compound & symmetry & system & functional & remark & result & lab value \\
\hline
Pr2Ir3Al(10-11) surface & R-3m & - & DFT (r2SCAN) & - & WF 2.98 eV & - \\
BaTi6O12 & I4/m & - & r2SCAN+U & - & volume per atom 12.1 Å³ per atom & - \\
MgHf3N4 & Pm-3m & carbon interstitial & DFT (r2SCAN) & - & binding energy (BE) of one additional C atom -4.30 eV; change in cell volume induced by one extra carbon atom 8.4 Å^3; net spin moment change of the simulation cell after inserting one carbon atom 0.00 μB & - \\
Nb3Te2 & I4/mmm & - & DFT (r2SCAN) & - & ρ 7.60 g cm⁻³; energy relative to the most stable decomposition products 1 meV per atom; cohesive energy E_c 5.16 eV atom⁻¹; density of states at the Fermi level 0.50 per eV per atom & - \\
zabuyelite (Li2CO3) & C2/c & - & G0W0 with the Bethe-Salpeter equation (from r2SCAN) & estimated for the indirect exciton, with the direct one at 6.18 eV & calculated optical band gap (G0W0-BSE) 6.04 eV & optical gap = 7.5 eV (roughly, between 7.1 and 7.6 eV by the onset's assumed shape, at 295 K, by reflection electron energy loss spectroscopy) \\
KHg(NO3)Br2 & P6_3/mmc & - & r2SCAN+rVV10 & - & calculated min. direct gap 3.36 eV & - \\
Fe4Ir & I4/m & - & DFT (r2SCAN) & - & volume per atom 12.5 Å³ per atom & - \\
tetragonal Nb4N3 & - & hydrogen interstitial & DFT (r2SCAN) & - & binding energy (BE) of one additional H atom 0.43 eV; change in cell volume induced by one extra hydrogen atom 0.6 Å^3; net spin moment change of the simulation cell after inserting one hydrogen atom 0.00 μB & - \\
Hf2TiSi2 & P4/mbm & (211) surface & DFT (r2SCAN) & on (211), O next to Hf and Ti, H to Hf and Si & energy barrier for H2O dissociation from the molecularly adsorbed state (r²SCAN) 0.08 eV; transition-state (TS) energy for H2O splitting at the r2SCAN level -1.207 eV & - \\
MgSiSb2(114) surface & I-42d & - & r2SCAN+rVV10 & - & surface formation energy 0.74 J/m² & - \\
Nd2Zn15Ge2 & R-3m & (11-20) surface & RPBE & relaxed again to a volume 8% larger than its try's & DFT-RPBE adsorption energy E_ads of H -0.18 eV; DFT-RPBE adsorption energy E_ads of S -2.19 eV; RPBE adsorption energy difference E_ads(H) − E_ads(S) 2.01 eV & - \\
Fe6GaAl5 & Cmmm & - & DFT (r2SCAN) & - & shear modulus μ 80 GPa; Young's modulus of elasticity 202 GPa & - \\
ordered ZnHf0.125Ti0.875N2 & P1 & - & r2SCANh & - & formation energy -1.10 eV atom⁻¹ & - \\
Ca3IrZn2 & Pnma & - & DFT (PBEsol) & - & net magnetic moment μ 0.00 μ_B/atom & - \\
BaTe3 & P-421m & - & a search for surface states (r2SCAN+rVV10) & - & calculated intrusion of empty surface bands into the bulk gap 0.00 eV; calculated energy by which filled surface states extend into the bandgap 0.15 eV; calculated portion of the bandgap spanned by surface states 0.15 eV & - \\
YSiSe3 & P2_1/c & - & DD-r2SCANH with spin-orbit coupling & - & calculated electronic band gap 2.94 eV & - \\
Ca7ZnF16 & F-43m & no spin & PBE0 & - & volume per atom 13.5 Å³ per atom & - \\
Rh2Pd3(0001) surface & R-3m & - & RPA, on RPBE's structures & - & RPA adsorption energy of OH 0.65 eV & - \\
Y4Ni3Bi8 & P-4m2 & - & r2SCAN+rVV10 & - & net magnetic moment μ 0.00 μ_B/atom & - \\
Pb16FeZr15O48 & P1 & - & DFT (r2SCAN) & - & shear modulus μ 51 GPa; Young's modulus of elasticity 127 GPa & - \\
YMoC2 & Pnma & - & DFT (r2SCAN) & with most of the surface rearranged & equilibrium crystal shape (ECS) elongation 1.03; flatness of the minimum-surface-energy crystal shape 1.05; area fraction of the dominant facet family in the Wulff shape 54 %; average surface energy of the equilibrium crystal shape 1.72 J/m²; energy of formation for a particle 5 nanometres in size -0.181 eV atom⁻¹; sphericity of the Wulff shape 0.93 & - \\
ordered Rb0.5K1.5TeO3 & P3 & - & r2SCAN+rVV10 & - & volume per atom 20.1 Å³ per atom & - \\
Mg4VO5 & C2/m & - & r2SCAN+U+rVV10 & - & net magnetic moment μ 0.00 μ_B/atom & - \\
Pt2MnAl(112) surface & I4/mmm & - & DFT (r2SCAN) & - & surface formation energy 1.42 J/m² & - \\